Simulation summary

[PBE+D3(BJ)] WS2 [P63/mmc], +1.5% biaxial strain in the (0001) plane (remark: without LO-TO splitting): highest phonon wavenumber at q = 0 (without LO–TO splitting) = 431 1/cm [measured: unstrained WS2 (P63/mmc): highest zone-centre phonon = 438.3 cm⁻¹ (powder, 300 K, infrared reflectance)]